DFT results

| Formula | Symmetry | System | lab value | Functional | Remark | Result |
|---|---|---|---|---|---|---|
| Hg2ZnTe3 | C2 | - | - | r²SCAN | without LO-TO splitting | highest Γ-point phonon frequency 188 cm-1 |
| PrBi2O4I | P4/mmm | at 16 GPa | - | PBE+U | - | magnetic moment per atom 0.2 μB per atom |
| RuNbO₄ | Cmmm | biaxial ε∥ = +1%, (001) plane | - | PBEsol | - | magnetic moment per atom 0.1 μB per atom |
| tetragonal ZrO₂ | - | - | volume = 11.13 Å³/atom (diffraction) | PBE | - | volume 12 Å³ per atom |
| LiZnSn₂ | P-3m1 | - | - | LDA | doubtful: it includes the strain energy of another functional's geometry | formation energy -0.1 eV per atom |
| SiGe | P63/mmc | - | - | r2SCAN+rVV10 | - | volume 18 Å³ per atom |
| La2RuAlO6 | P4/mmm | at 3 GPa | - | PBE | doubtful | magnetic moment per atom 0.1 μB per atom |
| PdAuSn₈ | C222 | uniaxially strained by +3% along [010] | - | revPBE | - | volume 27 Å³ per atom |
| CdZnTe₂ | R3m | - | - | PET-OMat-S (machine-learned potential) | - | Hill shear modulus 16.21 GPa; aggregate Young's modulus Y (VRH) 42.48 GPa; elastic tensor component C11 60.67 GPa; elastic tensor component C12 25.90 GPa; elastic tensor component C13 22.56 GPa; elastic tensor component C33 72.61 GPa |
| SrTiO₃ | Imma | uniaxially strained by -0.5% along [100] | unstrained SrTiO3 (Pm-3m): volume = 11.91 Å³/atom (diffraction) | RPBE | - | volume 12 Å³ per atom |
| Pd₃Ge | Fm-3m | pressurized to 15 GPa | - | rVV10 | - | volume 14 Å³ per atom |
| Co₅Pt₂Cu | P3m1 | - | - | EAM (force field) | - | lowest q = 0 optical phonon frequency ν_opt (minus sign if imaginary) 35.15 cm-1 |
| Ni | Fm-3m | - | C12 = 151 GPa, C44 = 124.2 GPa (fcc), ordered moment = 0.6 μB (for Ni, reduced to saturation at 0 K), Poisson's ratio = 0.32 (fcc, polycrystal, derived from measured elastic moduli), longitudinal speed of sound = 5850 m/s, or 5.85 km/s, transverse speed of sound = 2.96 km/s (293 K, isotropic solid) | SCAN | - | elastic tensor component C12 205.8 GPa; elastic tensor component C44 178.2 GPa; maximum site-projected spin moment 0.769 μB; Poisson's ratio νH in the Hill approximation 0.291; polycrystalline longitudinal sound velocity 6.646 km s⁻¹; polycrystalline transverse sound velocity 3.609 km s⁻¹ |
| YFeS3 | Pm-3m | - | - | r²SCAN | - | magnetic moment per atom 0.6 μB per atom |
| Ga₅AlP₆ | Cm | biaxial ε∥ = +1%, (001) plane | - | PBEsol | - | first-shell Ga bond distance (max.) 2.373 Å; out-of-plane strain ε⊥ for the (001) orientation -0.471 % |
| Al₃InN₄ | Cm | uniaxial [010] strain of +1.5%, laterally clamped | - | PBEsol | - | me* 0.23 m0 |
| AuCuSn₂ | Imm2 | uniaxially strained by -1.5% along [010] | - | MACE-MPA-0 (machine-learned potential) | - | volume 22 Å³ per atom |
| Sc5AlN6 | P31m | - | - | PET-OMat-S (machine-learned potential) | - | bulk modulus B 158 GPa |
| WMo3S7Se | P3m1 | +1% biaxial strain in the (0001) plane | - | PBE+D3(BJ) | - | volume 18 Å³ per atom |
| ScYN₂ | C2/m | - | - | PET-OMAD-S (machine-learned potential) | without LO-TO splitting | highest Γ-point phonon frequency 612 cm-1 |
| Ga5AlN6 | Cm | +1.5% biaxial strain in the (100) plane | - | RPBE | - | me* 0.16 m0 |
| In₂AlP₂As | Imm2 | uniaxial [010] strain of -3%, laterally clamped | - | PBEsol | - | me* 0.09 m0 |
| fluorite ThO₂ | - | - | band gap = 5.4 eV (fluorite (cubic), single crystal, spectroscopic ellipsometry) | r2SCANh+SOC | - | theoretical minimum direct band gap 5.886 eV |
| WTi₃Se₂Te₆ | P3m1 | - | - | LDA | - | electronic DOS in a window of about ±0.4 eV centered on the Fermi energy 0.613 states/eV per atom |